Computed values

CaMgSi(010) surface in #62, 4.4 Å slab
functional: PET-OMat-S+D3(BJ) (machine-learned potential)
E_surf: 1.12 J m⁻²

InGaSe2 in #164, 2D sheet, 2 ML
functional: PET-OMat-S+D3(BJ) (machine-learned potential)
energy of cleavage: 0.28 J m⁻²

MoReS2Se2 in #8, 2D sheet, 2 ML
functional: PBE+D3(BJ)
N(E) within ~0.2 eV of EF: 0.451 states/eV per atom

Cu2O in Pn-3m, (111) surface, 5.0 Å film
functional: PBE
E_surf: 0.73 J m⁻²

Cs2S3(100) surface in #36, 11.4 Å slab
functional: PBE0@PBE
computed Eg^dir: 3.296 eV

TiNbO4 in I-4m2
functional: PBEsol
atomic volume: 12.1 Å3/atom

Cr3Fe3Ge2 in #187, point defect V_Cr×, 24-atom supercell, referenced to the pure elements
functional: MACE-MPA-0 (machine-learned potential)
formation energy E_f: 0.67 eV

NiAs-type CrSb in P63/mmc, (10-10) surface, 10.4 Å film
functional: r2SCAN
remark: doubtful: a reported test of magnetic order or of stability may not show what is said of it
spin polarization near EF: 66.57 %

TaWS2Se2 in #156, point defect V_Se× (next to 3 W), 24-atom supercell, referenced to the pure elements
functional: MACE-MPA-0 (machine-learned potential)
remark: doubtful: it includes the strain energy of another functional's geometry
formation energy E_f: 2.28 eV

CuPt-ordered Ga2AsSb(11-20) surface in #160, 6.2 Å slab
functional: PBEsol
mean NN distance: 2.507 angstrom
height difference between the highest and lowest nuclei in the film: 4.874 angstrom
shortest interatomic contact: 2.443 angstrom

PbZnSSe(10-10) surface in #186, 10.2 Å slab
functional: HSE06@PBE
computed Eg^dir: 2.027 eV

Ni2GeSi(110) surface in #25, 4.5 Å slab
functional: PBEsol
E_vac − EF: 4.86 eV

MnP-type NiGe(100) surface, 10.6 Å slab
functional: r2SCAN
N(E) within ~0.2 eV of EF: 0.410 states/eV per atom

InAlPSb(11-20) surface in #160, 6.3 Å slab
functional: PBEsol
electron affinity (EA): 4.89 eV

HfMoN2 in P-6m2
functional: r²SCAN+SOC
N(E) within ~0.4 eV of EF: 0.534 states/eV per atom

GaAl5As2P4 in #8
functional: PET-OMat-S (machine-learned potential)
E_form: -0.24 eV atom⁻¹

LaNiZn(10-10) surface in #189, 12.6 Å slab
functional: LDA
E_vac − EF: 2.96 eV

SiGe(100) surface in #45, H-passivated thin film, t = 10.2 Å
functional: PBEsol
ionization energy: 4.09 eV

Ni3Sn in P63/mmc
functional: PBEsol
atomic volume: 12.4 Å3/atom
measured: volume 12.89 Å³/atom (diffraction)

SnSeS, 2D sheet
functional: LDA
ionization energy: 6.28 eV

MoN in #194, point defect C_i×, 32-site supercell
functional: PBEsol
N(E) within ~0.4 eV of EF: 0.362 states/eV per atom

Fe in #225
functional: PBEsol
remark: doubtful
a: 3.403 angstrom
density: 9.413 g/cc
mean NN distance: 2.406 angstrom
shortest interatomic contact: 2.406 angstrom
measured: a = 3.59 Å (fcc, metastable fcc phase); Fe (Im-3m): density 7.86 g/cm³ (pure)

Chevrel-phase LaMo6S8, point defect S_i×, 30-atom supercell, referenced to the pure elements
functional: vdW-DF-C09
remark: doubtful: it includes the strain energy of another functional's geometry
formation energy E_f: 1.01 eV

Pb2SnGeCl8 in P2/m
functional: PBEsol
atomic volume: 26.0 Å3/atom